Compound & Symmetry & System & Method & Remark & Cell volume per atom [Å³/atom] & experiment \\
\hline
kalsilite (AlKO$_4$Si) & P6$_3$, no. 173 & - & PET-OMAD-S (machine-learned potential) & - & 14.5 & volume = 14.35 Å³/atom (diffraction) \\
rhombohedral Ti$_2$VTa$_2$C$_5$ (titanium vanadium tantalum carbide) & R-3m, no. 166 & (0001) biaxial strain, ε = -1.5% & PET-MAD-S 1.6 (machine-learned potential) & - & 10.1 & - \\
tetragonal O$_3$PbTi & - & - & RPBE+U & doubtful: it relaxed to a cell whose proportions differ from the given one's by over 8% & 15.1 & volume = 12.66 Å³/atom (90 K, diffraction) \\
Pb2TiSnO6 & P4/mmm & - & SevenNet-l3i5+D3(BJ) (machine-learned potential) & - & 13.0 & - \\
tetragonal ClCsFRb & P4mm, no. 99 & +1.5% strain applied along the [110] axis & DFT (PBE) & - & 35.9 & - \\
stannite Cu2ZnSiS4 & I-42m & - & MACE-MPA-0 (machine-learned potential) & - & 18.5 & Cu2ZnSiS4 (Pmn21): volume = 18.26 Å³/atom (296 K, diffraction) \\
cubic Ca$_2$O$_6$SiTi & Fm-3m, no. 225 & - & DFT (PBE) & - & 10.5 & volume = 10.17 Å³/atom (diffraction) \\
NaI & Fm-3m & - & r2SCAN meta-GGA & - & 33.5 & volume = 33.90 Å³/atom (diffraction) \\